Computed values

Within PBEsol, GaAl4As4Sb (Imm2) (biaxially strained by +0.75% in the (001) plane) is found to have a volume per atom of 24.2 Å^3/atom.
Within MACE-MPA-0+D3(BJ) (machine-learned potential), orthorhombic barium silicide is found to have a volume per atom of 27.8 Å^3/atom. In experiments on it, the volume is 29.03 Å³/atom (diffraction).
Within r2SCAN, monoclinic SrBiO3 is found to have a volume per atom of 15.6 Å^3/atom. Measurements on SrBiO3 (P21/c) find a volume of 15.38 Å³/atom (diffraction).
Rb2KI3Br6 (C2/m) was studied in r2SCAN, where its volume per atom equals 37.8 Å^3/atom.
CoNiV2Sb4 (P-3m1) was studied in r2SCAN, where its volume per atom equals 18.2 Å^3/atom.
Within HSE06, Rb4In4As3P (P1) is found to have a volume per atom of 32.9 Å^3/atom.
Ag6SbPSe6 (R3) was studied in MACE-MPA-0 (machine-learned potential), where its volume per atom equals 25.5 Å^3/atom.
FeCo3Au3 (Cm) was studied in EAM (force field), where its volume per atom equals 13.6 Å^3/atom.
Within MACE-MPA-0 (machine-learned potential), AlNi2Cu5 (C2/m) is found to have a volume per atom of 11.8 Å^3/atom.
Ga2Ge2O7 (C2/c) was studied in MACE-MPA-0 (machine-learned potential), where its volume per atom equals 12.5 Å^3/atom.
Within r2SCAN+D3(BJ), ZrPtS4 (P-1) is found to have a volume per atom of 21.2 Å^3/atom.
Within r2SCAN, Hg5S3Se2 (Cm) (uniaxial [010] strain of +1.6%) is found to have a volume per atom of 27.6 Å^3/atom.
HfAuZn4 (P6/mmm) (uniaxial [0001] strain of -2.4%) was studied in r2SCAN, where its volume per atom equals 15.6 Å^3/atom.
Sn9Si2C (P3m1) was studied in GFN1-xTB (tight binding), where its volume per atom equals 27.9 Å^3/atom.
InSnBi (I4mm) was studied in PBEsol+D3, where its volume per atom equals 26.8 Å^3/atom.
Within PET-OMat-S (machine-learned potential), V3Co (P63/mmc) is found to have a volume per atom of 12.8 Å^3/atom.